Simulation summary

| compound | space group | system | functional | remark | mean atomic volume [Å3/atom] | experimental value |
|---|---|---|---|---|---|---|
| MnBaSb2 | I4/mmm | at 8 GPa | PET-OMat-S (machine-learned potential) | - | 25 | MnBaSb2 (I4/mmm) at ambient pressure: volume 31.22 Å³/atom (diffraction) |
| HfSrBr2 | P-3m1 | - | PET-MAD-S 1.6 (machine-learned potential) | - | 25 | - |
| Ru2Se3Te | P3m1 | - | PBE+D3(BJ) | - | 21 | - |
| Ni2GeSi | Pmm2 | ε_[100] = +1%, uniaxial | WC | - | 12 | - |
| CdMgZn2Se2Te2 | Cmm2 | - | SevenNet-0+D3(BJ) (machine-learned potential) | - | 28 | - |
| SiGe3O8 | C2 | - | SevenNet-l3i5 (machine-learned potential) | - | 16 | - |
| MnMgGe2N4 | Cm | - | GGA-PBE | not the ground state | 14 | - |
| Sn3SiGe4 | Amm2 | ε_[001] = +0.8%, uniaxial | PET-OMAD-S (machine-learned potential) | - | 27 | - |